Simulation summary

Calculations on HfTiO4 (No. 7) with DFT (LDA) yield a calculated Eg of 2.94 eV. Measurements on HfTiO4 (orthorhombic, Pbcn) find an optical gap of 3.42 eV (film, annealed, indirect allowed transition, XPS Hf:Ti 0.38:0.62, optical absorption).
Calculations on V_S^0 in Bi2O2S (No. 69) (25-atom cell, from the pure elements) with DFT-PBE yield an energy of formation of 2.98 eV.
Calculations on Cd3ZnSe2S2 (No. 25) with DFT-PBE yield an enthalpy of formation of -0.66 eV per atom.
Calculations on WMoN2 (No. 146) with PET-OMat-S (machine-learned potential) yield an enthalpy of formation of -0.38 eV per atom.
Calculations on Al_P^0 in In2AlPAs2 (No. 8) (36-atom cell) with PBE0 yield a largest local spin magnetic moment μ_spin of 0.153 μB.
With DFT-PBEsol, we obtain for CuBi(11-20) surface (No. 194) (4.3 Å film) a surface energy σ of 0.61 J/m².
With revPBE, we obtain for Fe substituting for Ga (site 1 of 5) in Ga5AlPAs5 (Pm) (1 in 10) (remark: doubtful: the moment doesn't fit the electron count, so bands are partly filled on this k-mesh) a net spin magnetic moment per cell of 3.148 μB and a largest local spin magnetic moment μ_spin of 2.651 μB.
With DFT-PBEsol, we obtain for Ta_Ti in ZrTiO4 (No. 119) (under -1% of biaxial strain in the (001) plane, 1 in 5) (remark: doubtful) a net spin magnetic moment per cell of 0.122 μB and a largest local spin magnetic moment μ_spin of 0.033 μB.
Calculations on the (001) surface of NbGe2 (I4/mmm) (4.2 Å film) with DFT-PBE yield a density of states N(E) averaged over approximately EF ± 0.2 eV of 0.688 states/eV per atom.
With DFT-PBE, we obtain for W_Ta in TaPbSe2 (No. 187) (25% W) a density of states N(E) averaged over approximately EF ± 0.4 eV of 0.268 states/eV per atom.
With DFT-PBEsol, we obtain for SnSi3CGe3 (No. 8) a minimum distance between any two atoms of 1.898 Å.
Calculations on Va_Ta^0 in TaVC2 (No. 123) (32-atom cell) with DFT-r2SCAN yield an average outward relaxation of the first-neighbor shell around the defect of -0.021 Å and a largest displacement magnitude among host-lattice atoms of 0.139 Å.
With DFT-PBE, we obtain for a slab model of the (110) surface of Y2Si2O7 (about 11 Å thick) a lattice parameter along the a axis of 4.782 Å, a b-axis lattice constant of 5.700 Å, an average nearest-neighbour interatomic distance of 1.749 Å and a thickness t measured between outermost atomic centres of 9.704 Å.
With r2SCAN+rVV10, we obtain for Sc2GaAlO6 (R3) (remark: doubtful) a mh* (harmonic average over directions) of 1.078 m_0.
With SevenNet-0 (machine-learned potential), we obtain for the (100) surface of Y2BiO2 (I4/mmm) (7.8 Å film) a surface energy σ of 0.73 J/m².
With PET-MAD-S 1.6 (machine-learned potential), we obtain for Mg3CdZn4Se8 (No. 156) a volume of 24.8 A^3/atom.
With DFT-PBE, we obtain for Mn substituting for Li in LiH2N (P42/ncm) (6.25% Mn) (remark: doubtful: the moment doesn't fit the electron count, so bands are partly filled on this k-mesh) a net spin magnetic moment per cell of 4.204 μB and a largest local spin magnetic moment μ_spin of 3.741 μB.
Calculations on a neutral Zr vacancy (site 2 of 3) in HfZr2N3 (P2/m) (24-atom cell, from the pure elements) with DFT-PBE yield an energy of formation of 2.43 eV.
Calculations on Pt3SeS5 (P3m1) with DFT (LDA) (remark: doubtful: it includes the strain energy of another functional's geometry) yield an enthalpy of formation of -0.50 eV per atom.
With DFT-r2SCAN, we obtain for a neutral Na vacancy (site 4 of 7) in Na7Al3O8 (P-1) (36-atom cell) a net spin magnetic moment per cell of 1 μB and a largest local spin magnetic moment μ_spin of 0.231 μB.
Calculations on Cd_Al (next to 1 N) in Al3N2P (No. 156) (16.7% Cd) with DFT (LDA) yield a density of states N(E) averaged over approximately EF ± 0.4 eV of 0.167 states/eV per atom.
Calculations on W2AlSi3 (No. 99) with DFT-PBE yield a volume of 14.1 A^3/atom.
Calculations on Lu (No. 194) with DFT-r2SCAN yield a volume of 29.2 A^3/atom. Measurements on it find a volume of 29.69 Å³/atom (diffraction).
Calculations on KLuS2(11-20) surface (No. 166) (4.0 Å film) with DFT-PBEsol yield an electron affinity of 2.41 eV.
With MACE-MPA-0 (machine-learned potential), we obtain for Lu2Si3N4O3(100) surface (No. 113) (7.6 Å film) a surface energy σ of 2.11 J/m².
With DFT-r2SCAN, we obtain for Ge_As (site 2 of 4) in GaAl4PAs4 (No. 160) (1 in 16) (remark: doubtful: it includes the strain energy of another functional's geometry) a ΔE_sub of 1.64 eV.
Calculations on Mg_Li in cubic CsLiMoO4 (1 in 4) with r2SCAN+rVV10 yield a largest local spin magnetic moment μ_spin of 0.107 μB.
With DFT (LDA), we obtain for a sheet of Ge2NBr (Pmn21) (1 layer) an ionization potential (IP) of 5.75 eV.
Calculations on SnSiGeO6 (No. 1) with DFT-PBEsol yield a volume of 14.4 A^3/atom.
With HSE06@PBE, we obtain for alpha-ZnP2(001) surface (No. 96) (18.4 Å film) an ionization potential (IP) of 5.46 eV.
Calculations on SnGe4Te5 (No. 8) with GLLB-SC (remark: doubtful) yield a CBM effective mass of 0.11 m_0.
Calculations on F_i^0 in Ga2SeS (No. 187) (32-atom cell) with PBE+D3(BJ) yield a largest displacement magnitude among host-lattice atoms of 0.066 Å.